Formula & Symmetry & System & experimental value & Theory & Result \\
\hline
Rb5GdMo4O16 & P2/m & - & - & Boltzmann equation in r2SCAN+U & coherence fraction κ$_{C}$/κ$_{L}$ at 300 K (r2SCAN+U, BTE) 49.23 %; average phonon linewidth-to-frequency ratio at 300 K from the Boltzmann transport equation with r2SCAN+U 7.95 % \\
chalcopyrite zinc germanium phosphide & I$\bar{4}$2d & - & - & AMSET without the carriers' screening of phonons (r2SCAN's bands fitted to HSE06's, with spin-orbit coupling) & AMSET electron drift mobility at T = 600 K 167 cm2/V·s; peak n-type thermoelectric power factor S²σ at 600 K from AMSET 74.8 μW/(cm K²); AMSET thermopower at n = 10¹⁹ cm⁻³ and T = 600 K -404 μV/K; peak n-type ZT at 600 K with an assumed lattice thermal conductivity 1.57; μ$_{e}$ (AMSET, 600 K, second-best axis) 137 cm2/V·s; Fröhlich scattering rate for electrons in the pristine material at 600 K 23.2 per ps \\
Zn$_{3}$BeTe$_{4}$ & I$\bar{4}$2m & temperature: 300 & - & Boltzmann equation in r2SCAN & isotropic average of the lattice thermal conductivity at 300 K at the r2SCAN level 14.54 W m⁻¹ K⁻¹; worst-direction phonon thermal conductivity k$_{ph}$ at 300 K (Boltzmann transport, r2SCAN) 13.65 W m⁻¹ K⁻¹; κ$_{ph}$ anisotropy ratio (max/min, 300 K, r2SCAN-BTE) 1.10; average phonon linewidth-to-frequency ratio at 300 K from the Boltzmann transport equation with r2SCAN 0.67 %; relative coherence contribution to the lattice thermal conductivity at 300 K (BTE, r2SCAN) 0.64 % \\
Mn2Fe3Al4 & P-3m1 & - & - & PBEsol, Reuss's bound at 300 K & PBEsol Reuss bulk modulus K$_{R}$ at 300 K 123.7 GPa \\
Y$_{4}$Zr$_{3}$O$_{12}$ & P1 & (1$\bar{2}$0) surface plane & - & r2SCAN & E$_{surf}$ 1.15 J/m^2 \\
Y$_{4}$Sb$_{3}$Se & Cmmm & - & - & r2SCAN & formation enthalpy -1.57 eV/atom \\
Ag$_{3}$Cu$_{3}$P$_{2}$S$_{8}$ & P1 & - & Ag1.5Cu1.5PS4 (alloy, Pmn21): band gap 2.37 eV (diffuse reflectance) & r2SCANh & calculated smallest direct gap 2.37 eV; calculated E$_{g}$^SOC 2.24 eV; calculated density 4.49 g/cm3; formation energy ΔE$_{cp}$ relative to the most competing phases 6 meV/atom \\
Ag$_{3}$Te$_{2}$S & Cmcm & - & - & r2SCAN+rVV10 & calculated density 6.40 g/cm3; formation energy ΔE$_{cp}$ relative to the most competing phases 53 meV/atom; cohesive energy per atom 2.96 eV/atom; total density of states (TDOS) at E$_{F}$ 0.29 per eV per atom \\
Zr2Ti3Si4 & P21/c & - & - & r2SCAN & r2SCAN λ⟨ω²⟩ with spin-orbit correction where applied 260 meV²; Allen–Dynes logarithmic average frequency 27.3 meV \\
I-copper tungsten selenide & - & - & - & HSE06, with r2SCAN's spin-orbit correction & calculated bandgap of the photodiode absorber 1.91 eV \\
HfOS & P213 & - & - & r2SCAN & formation enthalpy -2.83 eV/atom \\
In$_{3}$SiO$_{6}$ & R$\bar{3}$ & - & - & anisotropic Eliashberg theory in r2SCAN & anisotropic Eliashberg T$_{c}$ (r2SCAN) 5.4 K \\